{"compound": "In₅P₄Sb", "space_group": "I-4", "method": "DFT-r2SCAN", "volume [Å³ per atom]": 27.4}
{"compound": "V4Se5S3", "space_group": "Cm", "method": "r2SCAN+D3(BJ)", "volume [Å³ per atom]": 19.7}
{"compound": "3R-AgGaO₂", "experiment": "AgGaO2 (Pna21): volume = 13.59 Å³/atom (293 K, diffraction)", "method": "r2SCAN+D4", "volume [Å³ per atom]": 11.8}
{"compound": "ScAlCO", "space_group": "P6₃mc", "system": "uniaxially strained by +1.6% along [1-100]", "experiment": "unstrained ScAlCO (R-3m): volume = 11.55 Å³/atom (293 K, diffraction)", "method": "PET-MAD-S 1.6 (machine-learned potential)", "volume [Å³ per atom]": 11.7}